Experimentally, MgCO3 (R-3c) has a volume of 9.32 Å³/atom (diffraction). magnesite (MgCO₃) [R3̄c] was studied in DFT (LDA), where its cell volume per atom equals 8.9 Å^3/atom.